Hf$_{2}$N(10$\bar{1}$0) in P$\bar{3}$m1, no. 164, 8.3 Å film / DFT-PBEsol / surface energy: 2.79 J/m2
MnRuNiGa in F$\bar{4}$3m, no. 216 / DFT-PBEsol / density of states within about 0.4 eV of the Fermi level: 0.703 states/eV per atom / spin polarisation near the Fermi level: 52.09 % / largest spin moment on one atom: 3.121 μB / magnetocrystalline anisotropy (positive for an easy axis): 0.000 meV/atom / magnetocrystalline anisotropy per volume (positive for an easy axis): 0.000 MJ/m³ / orbital moment of the most magnetic element: 0.031 μB
HfZr2S4Se2 in P3m1, V substituting for Hf, 1 in 4 / r²SCAN+D3(BJ) / net spin moment of the cell: 1 μB / largest spin moment on one atom: 1.450 μB
CaAl$_{2}$Se$_{4}$ in Cccm, no. 66, Si replacing Al (Si$_\text{Al}$), 1 in 12 / DFT-HSE06 / calculated widest gap near the Fermi level: 2.517 eV / calculated gap between filled and empty levels: 0.000 eV
Mn$_{2}$B in I4/mcm, no. 140 / MACE-MPA-0 (machine-learned potential) / volume: 8.9 Å³/atom; vs measured: volume 9.29 Å³/atom (diffraction)
BaNiGa$_{2}$ in Cmcm, no. 63, Ag replacing Ni (Ag$_\text{Ni}$), 1 in 8 / r²SCAN+rVV10 / density of states within about 0.4 eV of the Fermi level: 0.529 states/eV per atom
Sc3NiGa3Si2 in P31m, neutral Ga-on-Si antisite, 27-atom cell, from the pure elements / r²SCAN+SOC (remark: doubtful: it includes the strain energy of another functional's geometry) / defect formation energy: -0.05 eV
CaLaCuGa in F-43m, (110) surface, 7.7 Å film / DFT-PBEsol / surface energy: 0.87 J/m2
Hf$_{3}$FeRh$_{2}$ in P4/mmm, no. 123, Ni replacing Rh (Ni$_\text{Rh}$), 1 in 8 / DFT-r2SCAN / density of states within about 0.4 eV of the Fermi level: 0.671 states/eV per atom / spin polarisation near the Fermi level: 10.76 % / largest spin moment on one atom: 1.666 μB
Ba$_{4}$Bi$_{2}$O in P2$_{1}$/m, no. 11, neutral H interstitial defect (H$_\text{i}$), 28-atom cell, from the pure elements / r²SCAN+D3(BJ) / defect formation energy: 0.48 eV
SrMgLaIn(110) in P4mm, no. 99, 8.4 Å film / MVS / density of states within about 0.2 eV of the Fermi level: 0.594 states/eV per atom
Zn$_{6}$S$_{2}$SeTe$_{3}$ in Cm, no. 8 / PET-OMat-S (machine-learned potential) / elastic Debye temperature: 255.2 K
Al3PAs2 in P63mc, Si substituting for As (site 1 of 2), 1 in 16 / DFT-r2SCAN (remark: doubtful) / substitution energy: 2.41 eV
BaAgAlH$_{6}$ in F$\bar{4}$3m, no. 216, Zn replacing Al (Zn$_\text{Al}$), 1 in 4 / PET-OMat-S (machine-learned potential) / substitution energy: 1.03 eV
BaAuGa2 in Cmcm / PET-MAD-S 1.6 (machine-learned potential) / lowest optical phonon at the zone centre (negative if imaginary): 50.70 cm⁻¹
TiRuRhZn, (110)-cut slab, about 8 Å thick, with Pd for the outermost Rh / mBEEF / work function: 4.53 eV
Ta$_{2}$Mo$_{5}$C$_{3}$N$_{4}$ in P$\bar{6}$m2, no. 187 / r²SCAN+SOC / energy of formation: -0.41 eV/atom
RuCo$_{4}$Ni(110) in Amm2, no. 38, 6.4 Å film / DFT-HSE06 / density of states within about 0.2 eV of the Fermi level: 0.235 states/eV per atom / spin polarisation near the Fermi level: -7.88 % / largest spin moment on one atom: 2.295 μB
Hf$_{3}$Zr$_{3}$Nb$_{2}$N$_{8}$ in C2/m, no. 12, neutral Nb vacancy (V$_\text{Nb}$), 48-atom cell, from the pure elements / DFT-HSE06 (remark: doubtful: it includes the strain energy of another functional's geometry) / defect formation energy: 0.77 eV
MgAu$_{2}$Ga(10$\bar{1}$0) in P6$_{3}$/mmc, no. 194, 7.6 Å film / DFT-r2SCAN (remark: doubtful) / density of states within about 0.2 eV of the Fermi level: 0.331 states/eV per atom
AgSn$_{5}$Sb$_{4}$(100) in I4/mmm, no. 139, 9.0 Å film / DFT-HSE06 / density of states within about 0.2 eV of the Fermi level: 0.459 states/eV per atom
Sc$_{5}$RhAu$_{4}$(110) in P4/mmm, no. 123, 4.7 Å film / HSE12s (remark: doubtful: it includes the strain energy of another functional's geometry) / surface energy: 1.23 J/m2
Tl2VCl5F in I4mm / SCAN+rVV10 / net moment: 0.11 μB/atom
Ba$_{6}$Au$_{2}$Al(100) in Fmmm, no. 69, 5.7 Å film / DFT-PBEsol / work function: 2.39 eV
Au4Ag3CdIn in Cm / SevenNet-l3i5 (machine-learned potential) / bulk modulus: 100 GPa
Sr$_{2}$SeBr$_{2}$, two-dimensional crystal / DFT-PBEsol / electron affinity: 3.32 eV
SrCa$_{5}$Mg$_{4}$(110) in P4/mmm, no. 123, 5.6 Å film / DFT-HSE06 / work function: 2.86 eV
RbSO4F in P-1, P substitutional on O (P_{O}) (site 4 of 4), 1 of 16 replaced / DFT-HSE06 / calculated widest gap near the Fermi level: 3.040 eV / calculated gap between filled and empty levels: 3.040 eV / net spin moment of the cell: 1 μB / largest spin moment on one atom: 0.205 μB
V$_{2}$W in Fd$\bar{3}$m, no. 227, neutral vanadium-on-W antisite defect, 24-atom cell, W-rich / DFT-HSE06 (remark: doubtful: it includes the strain energy of another functional's geometry) / defect formation energy: 0.32 eV
CrRh in P4/mmm, (110) surface, 9.2 Å film / DFT-r2SCAN / mean distance to the nearest neighbour: 2.608 Å / distance between the film's outermost nuclei: 8.258 Å / shortest distance between two atoms: 2.605 Å
Ta$_{2}$WTiC$_{4}$, (100)-cut slab, about 9 Å thick, with V for the outermost Ti / MS-B86bl / density of states within about 0.2 eV of the Fermi level: 0.411 states/eV per atom
CrSeBr in P3m1, no. 156, two-dimensional crystal, 1 layer / r²SCAN+rVV10 / cleavage energy: 0.28 J/m2